Calculated properties

crystal, space group, case, theory, remark, result, expt.
monoclinic Nb6Ti2Zr, C2/m, "(010) surface, 6.9 Å slab", HSE12s, -, workfunction 4.61 eV, -
fergusonite yttrium tantalate, C2/c, "Al_Ta defect, 1 in every 4 substituted", DD-RSH-CAM, doubtful, calculated max. energy gap near EF 3.963 eV, undoped YTaO4 (C2/c): band gap 5.0 eV (transmittance)
tetragonal SnCa6SiO2, I4/mmm, -, r²SCAN, doubtful: the cell and its end members may not have kept one structure, formation energy referenced to the Pnma phases of Ca3SiO and Ca3SnO 7.414 meV/atom, -
triclinic Nb2SnBaO8, P-1, "neutral V_O defect (site 1 of 3), 36-atom simulation cell", HSE06, -, average displacement of first-nearest-neighbor atoms away from the defect site -0.322 Å; maximum host-atom displacement 0.394 Å, -
anti-ReO3 copper(I) nitride, -, "As_Cu defect, dopant: As, 4.17%", HSE06, -, calculated energy gap between occupied and unoccupied states 0.000 eV, -
monoclinic AgNaRaSiS4, C2, -, HSE06, doubtful: it includes the strain energy of another functional's geometry, formation energy referenced to the I222 phases of RaAg2SiS4 and RaNa2SiS4 -5.663 meV/atom, -
trigonal Zn2PtY3, P-3m1, -, r²SCAN, -, a-axis lattice constant 4.974 Å; c 6.142 Å, -
tetragonal TiCs2Br5I, I4mm, -, PET-MAD-S 1.6 (machine-learned potential), -, lowest ω_opt(Γ) (< 0 if imaginary) 24.97 cm⁻¹, -
trigonal AlYSi2, P-3m1, -, r²SCAN, -, DOS within ~0.4 eV of EF 0.278 states/eV per atom, -
Zn3CdHg2S6, P1, -, Stillinger-Weber (force field), -, atomic volume 22.3 Å^3/atom, -
tetragonal InPt2Ti2Sb, I-42d, "neutral Ti_Pt defect, 24-atom simulation cell", HSE12s, "doubtful: the moment doesn't fit the electron count, so bands are partly filled on this k-mesh", calculated energy gap between occupied and unoccupied states 0.000 eV; net magnetic moment of the simulation cell (spin only) 4.25 μ_B; largest single-site spin moment (m_max) 1.260 μ_B, -
cubic ZrSc6S8, Fm-3m, -, BLYP, -, DOS within ~0.4 eV of EF 0.561 states/eV per atom, -
SrMoF6, Fm-3m, "O substituting for F, 1 in 24", PBEsol, -, substitution energy 0.14 eV, -
Mo2SSe2Te, Cm, "Sb substituting for Te (site 2 of 2), 1 in 4", rVV10, -, substitution energy 1.07 eV, -
trigonal MoWCr2N4, P3m1, -, optB88-vdW, -, DOS within ~0.4 eV of EF 0.641 states/eV per atom, -
triclinic In2Pt2Sr, P-1, "Ga_In defect (4-fold site), 1 in every 12 substituted", r²SCAN, -, substitution energy -0.08 eV, -
tetragonal Cu4La4O4SSe3, P4mm, "neutral S_i defect, 32-atom simulation cell", HSE06, -, calculated max. energy gap near EF 1.950 eV; calculated energy gap between occupied and unoccupied states 1.950 eV, -
orthorhombic NiPtMoV, Pmmm, "Nb_V defect, 1 in every 8 substituted", PBEsol, -, DOS within ~0.4 eV of EF 0.859 states/eV per atom, -
ZnCo2Sc2, -, "(100) film, ca. 10 Å thick, in the ordered crystal's own setting, outermost Co sites occupied by Ni", r²SCAN, -, workfunction 3.86 eV, -
Pd2Bi, P-62m, "Ni substituting for Pd (13-fold site), 1 in 18", r2SCAN+rVV10, doubtful: it includes the strain energy of another functional's geometry, substitution energy 1.11 eV, -
hexagonal Ga3NiRh2Zr3, P-62m, "(10-10) surface, 18.5 Å slab", r²SCAN, -, DOS within ~0.2 eV of EF 0.555 states/eV per atom, -
gold, -, -, v2-sregTM, -, DOS within ~0.4 eV of EF 0.285 states/eV per atom, -
tetragonal Pd6PtRh, P4/mmm, "neutral V_Pd defect (next to 8 Pd and 4 Pt), 32-atom simulation cell, with respect to the elemental phases", r²SCAN, -, formation energy E_f 1.30 eV, -
trigonal PbGaIO6, P312, -, HSEsol, -, calculated band-gap energy 3.21 eV, -